We ran HSE06 hybrid DFT on CdSnPAs in I212121 and found that its calculated minimum direct energy gap is 0.733 eV and its direction-averaged hole mass m$_{h}$ (harmonic mean) is 0.126 m0. We ran HISS on cubic hafnium(IV) nitride in I-43d (-3% uniaxial strain along [110]) and found that its calculated minimum direct energy gap is 2.365 eV, its elastic strain energy is 11.64 meV/atom and its applied uniaxial stress (σ > 0 for tension) is -12.31 GPa. When unstrained Hf3N4 (I-43d) is measured, the band gap is 1.8 eV (at an unstated temperature, by x-ray absorption and emission). When Ge$_{7}$Si in P-4m2 (at 8 GPa) is calculated with DD-RSH-CAM, the calculated minimum direct energy gap is 0.896 eV. When KAlS2 in I-4m2 is calculated with HSE06 hybrid DFT, the calculated minimum direct energy gap is 4.001 eV. When Li$_{3}$Sb$_{2}$Y in P-3m1 is calculated with HSE06 hybrid DFT, the calculated minimum direct energy gap is 1.383 eV. We ran DD-r²SCANH on HI$_{2}$Na in I4/mcm and found that its calculated minimum direct energy gap is 5.277 eV. We ran TASK on Al$_{2}$Ga$_{3}$Sb$_{5}$ in Imm2 and found that its calculated minimum direct energy gap is 1.473 eV. Experiment gives Al0.4Ga0.6Sb (alloy, F-43m) a band gap of 1.16 eV (300 K, cast ingot, p-type 8.6e17 to 2.8e18 cm-3, optical). When BiFTe in P6$_{3}$mc (-2% biaxial strain in the (0001) plane) is calculated with r²SCAN+D3(BJ)-ATM, the calculated minimum direct energy gap is 1.859 eV. We ran HSE06 hybrid DFT on GaAl3As3Sb in P3m1 (+2.4% biaxial strain in the (0001) plane, other dimensions held) and found that its calculated minimum direct energy gap is 0.730 eV, its elastic strain energy is 14.09 meV/atom and its average in-plane stress (tensile positive) is 3.645 GPa. We ran HSE03 on AlGa$_{3}$N$_{4}$ in R-3m (on the lattice of Sc3AlN4) and found that its calculated minimum direct energy gap is 1.690 eV. In the lab, AlGa3N4 (alloy, P63mc) shows a band gap of 3.95 eV (film, 106 nm, 300 K, spectroscopic ellipsometry). When BKLi$_{2}$N$_{2}$ in I4/mmm is calculated with r²SCAN+D3(BJ), the calculated minimum direct energy gap is 4.408 eV. We ran GW (G0W0@PBEsol) on GaN$_{4}$Sc$_{2}$Y in Pm and found that its calculated minimum direct energy gap is 2.513 eV. We ran HSE06 hybrid DFT on Na3InP2 in Ibam (-3% biaxial strain in the (001) plane) and found that its calculated minimum direct energy gap is 1.593 eV. In the lab, unstrained Na3InP2 (P21/c) shows a band gap of 1.37 eV (powder, UV-Vis reflectance). When AlGaPSb in Pmm2 is calculated with sX-LDA, the calculated minimum direct energy gap is 0.690 eV. We ran HSE06 hybrid DFT on beta-strontium cyanamide in R-3m and found that its calculated minimum direct energy gap is 5.389 eV. We ran HSE06 hybrid DFT on Au$_{2}$LuO$_{6}$Sc in P2/m (+3% biaxial strain in the (100) plane) and found that its calculated minimum direct energy gap is 1.759 eV, its elastic strain energy is 26.74 meV/atom and its average in-plane stress (tensile positive) is 10.19 GPa. We ran r2SCAN meta-GGA on CdLi$_{2}$Se$_{4}$Si in I-4 (-0.8% uniaxial strain along [100]) and found that its calculated minimum direct energy gap is 3.018 eV. We ran DFT-LDA on monoclinic indium germanate (+1.5% biaxial strain in the (001) plane) and found that its calculated minimum direct energy gap is 1.865 eV. When unstrained In2Ge2O7 (C2/m) is measured, the band gap is 4.43 eV. We ran GW (G0W0@r²SCAN) on beryllium acetylide (BeC$_{2}$) in P4$_{2}$/mnm and found that its calculated minimum direct energy gap is 3.525 eV. We ran AK13 on KO$_{4}$TaTl$_{2}$ in Cm (-1% biaxial strain in the (001) plane) and found that its calculated minimum direct energy gap is 4.677 eV. We ran HSE06 hybrid DFT on Ag$_{2}$CaTe$_{2}$ in P-3m1 and found that its calculated minimum direct energy gap is 1.789 eV. We ran M06-SX on As$_{2}$HfNa$_{2}$ in P-3m1 and found that its calculated minimum direct energy gap is 0.983 eV. We ran HSE06 hybrid DFT on BeGaAlSe4 in I-4 and found that its calculated minimum direct energy gap is 2.784 eV and its direction-averaged hole mass m$_{h}$ (harmonic mean) is 0.437 m0. When Al$_{2}$As$_{2}$BP in P3m1 (at 6 GPa) is calculated with revM11, the calculated minimum direct energy gap is 5.756 eV.